First-principles data

Ga<sub>3</sub>In<sub>3</sub>P<sub>2</sub>Sb<sub>4</sub> [Cm, No. 8] | DFT-PBEsol | shortest distance from P to its first shell of neighbours 2.438 Å | longest distance from P to its first shell of neighbours 2.633 Å
CuGeF<sub>6</sub> [P-31c, No. 163] | r²SCANh | net moment 0.12 μB/atom
ordered Cu<sub>2</sub>Sn<sub>0.5</sub>Ge<sub>0.5</sub>Te<sub>3</sub> [Cm, No. 8], -1% strain applied along the [010] axis | DFT-PBEsol | calculated band gap 0.00 eV
Pd-Fe compound PdFe<sub>6</sub> [C2/m, No. 12] | PET-OMat-S (machine-learned potential) | lowest optical phonon at the zone centre (negative if imaginary) 134.8 cm⁻¹
Ba<sub>3</sub>Sr<sub>2</sub>CaPd<sub>3</sub>Ag<sub>3</sub> [C2, No. 5] | r²SCAN+rVV10 | volume 29.8 Å³/atom
TaSe2 [Fmm2], +1% biaxial strain in the (010) plane | r²SCAN+D3(BJ) | lattice constant a 3.492 Å | lattice constant b 13.00 Å | lattice constant c 6.014 Å | density 8.245 g/cm³ | mean distance to the nearest neighbour 2.597 Å | shortest distance from Se to its first shell of neighbours 2.597 Å; vs expt.: unstrained TaSe2 (2H, P63/mmc): density 8.66 g/cm³
ordered Ge<sub>0.875</sub>Si<sub>0.125</sub> [P-4m2, No. 115], -0.8% equibiaxial strain in (001) | DFT-r2SCAN | energy relative to the unstrained cell 1.496 meV/atom | mean in-plane stress, positive in tension -1.086 GPa
Co-Pt-Cu compound Co<sub>3</sub>Pt<sub>2</sub>Cu [C2/m, No. 12], -2.25% equibiaxial strain in (001) | DFT-r2SCAN | longest distance from Pt to its first shell of neighbours 2.839 Å | strain normal to the (001) plane 2.610 %
CaGaAsO [P6<sub>3</sub>mc, No. 186] | SevenNet-l3i5 (machine-learned potential) | energy of formation -1.56 eV/atom
ordered Ta<sub>0.5</sub>Nb<sub>1.5</sub>CoSi<sub>2</sub> [C2, No. 5] | DFT-PBEsol | elastic Debye temperature 561.9 K
Mg3Y2Co2 [Cmmm], +2.4% shear strain between [100] and [010] | DFT-PBEsol | density of states within about 0.2 eV of the Fermi level 0.739 states/eV per atom | energy relative to the unstrained cell 1.295 meV/atom | shear stress 0.815 GPa
Ba<sub>2</sub>UCuO<sub>6</sub> (barium uranium copper oxide) [I4/mmm, No. 139] | DFT-PBEsol | volume 14.5 Å³/atom
Ti-Cr-Mn compound Ti<sub>5</sub>CrMn<sub>6</sub> [Immm, No. 71] | MACE-MPA-0 (machine-learned potential) | lowest optical phonon at the zone centre (negative if imaginary) 140.0 cm⁻¹
Au<sub>2</sub>TeBr<sub>6</sub> [R-3, No. 148] | rev-vdW-DF2 (remark: without LO-TO splitting) | top optical phonon 177 cm-1
LaNiRuSn2 [P4/nmm] | DFT-PBEsol | volume 20.5 Å³/atom
Ag-Pt-Cu-Al compound AgPtCuAl<sub>5</sub> [P4mm, No. 99] | DFT-r2SCAN | density of states within about 0.2 eV of the Fermi level 0.273 states/eV per atom
La-Y-Pt-Cu compound La<sub>2</sub>Y<sub>2</sub>PtCu<sub>3</sub> [Pmm2, No. 25], Pmm2 atomic arrangement with 25% mixed pairs | DFT-r2SCAN | lattice constant a 3.848 Å | lattice constant b 4.510 Å | lattice constant c 10.82 Å | density 7.442 g/cm³ | mean distance to the nearest neighbour 2.854 Å
La<sub>2</sub>FeAlO<sub>6</sub> (lanthanum iron aluminum oxide) [C2/m, No. 12] | MACE-MPA-0 (machine-learned potential) | volume 11.9 Å³/atom
ZrRuZn5 [P4/mmm] | PET-OMat-S (machine-learned potential) (remark: without LO-TO splitting) | top optical phonon 252 cm-1
Bi<sub>2</sub>Si<sub>3</sub>S<sub>9</sub> [P6<sub>3</sub>/m, No. 176] | rev-vdW-DF2 | volume 26.0 Å³/atom
USiS [P4/nmm, No. 129] | HSEsol | calculated band gap 0.00 eV
Al<sub>3</sub>PAs<sub>2</sub> [I-4m2, No. 119] | GFN1-xTB (tight binding) | shear modulus (Hill average) 31.25 GPa | Young's modulus (Hill average) 81.35 GPa | elastic constant C11 118.0 GPa | elastic constant C12 32.18 GPa | elastic constant C13 54.66 GPa | elastic constant C33 95.29 GPa
Ti<sub>4</sub>CoSe<sub>8</sub> (titanium cobalt selenide) [C2/m, No. 12] | DFT-PBEsol | volume 18.7 Å³/atom
ordered Cd<sub>0.75</sub>Hg<sub>0.25</sub>S<sub>0.5</sub>Te<sub>0.5</sub> [Pmm2, No. 25] | PET-MAD-S 1.6 (machine-learned potential) | energy of formation -0.55 eV/atom
MnCdAl2 [I4/mmm] | DFT (LDA) (remark: not the ground state) | net moment 0.26 μB/atom
Zr-Pd-In compound Zr<sub>3</sub>Pd<sub>4</sub>In<sub>2</sub> [P-3m1, No. 164], at 9 GPa | DFT-r2SCAN | lattice constant a 4.560 Å | lattice constant c 8.649 Å | density 9.905 g/cm³ | mean distance to the nearest neighbour 2.722 Å | shortest distance from Zr to its first shell of neighbours 2.727 Å | longest distance from Zr to its first shell of neighbours 3.355 Å
LaVGeN [P4/nmm, No. 129], at the lattice parameters of LaNiGeN | vdW-DF3-opt2 | density of states within about 0.2 eV of the Fermi level 0.551 states/eV per atom
Zr<sub>6</sub>PdSe<sub>2</sub> (zirconium palladium selenide) [P-62m, No. 189] | DFT-r2SCAN | volume 20.1 Å³/atom
Sc-Os-Cu compound Sc<sub>2</sub>OsCu [P4/mmm, No. 123] | HSEsol | calculated band gap 0.00 eV
Mg<sub>2</sub>Mo<sub>3</sub>O<sub>8</sub> (magnesium molybdenum oxide) [C2/m, No. 12] | DFT-r2SCAN | volume 10.9 Å³/atom; vs expt.: Mg2Mo3O8 (P63mc): volume 10.93 Å³/atom (293 K, diffraction)
Ni2CoTaO6 [R3] | PET-OMat-S (machine-learned potential) (remark: without LO-TO splitting) | top optical phonon 740 cm-1
Na<sub>2</sub>SiS<sub>3</sub> [C2/m, No. 12] | SG4 | mean electron mass 0.72 m_e